Simulation summary

When HgNa2S2SnTe2 (Fmm2) is calculated with HSE06, the calculated smallest valence-to-conduction band gap at the same k-point is 0.972 eV. We ran AM05+SOC on IrNi5 (P-62m) (+1.5% biaxial strain in the (0001) plane) and found that its calculated electronic band gap is 0.00 eV. When GeTe2 (P4_12_12) is calculated with r²SCAN, the average volume per atom is 35.1 A^3/atom. We ran WC on BiPd8Zn2 (C2/m) (remark: doubtful: it includes the strain energy of another functional's geometry) and found that its heat of formation is -0.32 eV/atom. We ran PBEsol on As4Ga2Sr3 (C2/m) (ε_[010] = -0.5%, uniaxial) and found that its average volume per atom is 25.7 A^3/atom. We ran r²SCAN on AlCTi2 MAX phase (ε_[1-100] = -2%, uniaxial) and found that its average volume per atom is 13.7 A^3/atom. We ran HISS on Ta2Pt2SiGe (Pm) and found that its calculated electronic band gap is 0.00 eV. When Ge3V5 (P6_3/mcm) (ε_[1-100] = +1%, uniaxial) is calculated with PET-OMat-S (machine-learned potential), the elastic strain energy is 0.520 meV atom⁻¹ and the uniaxial stress σ (positive in tension) is 1.046 GPa. When AlGa2HfZn3 (C2/m) (C2/m atomic arrangement with 33% mixed pairs) is calculated with MS-B86bl (remark: doubtful: it includes the strain energy of another functional's geometry), the ΔE relative to the C2/m ordered structure (67% unlike pairs) is 2.742 meV atom⁻¹. We ran LDA on Ni5AuAgIn5 (Cm) and found that its D(E) averaged from about 0.4 eV below to about 0.4 eV above E_F is 0.494 states/eV per atom. We ran MS1 on Ti2GaN (P63/mmc) (+1.6% uniaxial strain along [1-100], other dimensions held) and found that its D(E) averaged from about 0.2 eV below to about 0.2 eV above E_F is 0.405 states/eV per atom. We ran PBEsol on Cu2HfTe3 (C2/m) (-1.2% uniaxial strain along [100]) and found that its average volume per atom is 23.6 A^3/atom. When unstrained Cu2HfTe3 (C2/m) is measured, the volume is 24.42 Å³/atom (diffraction).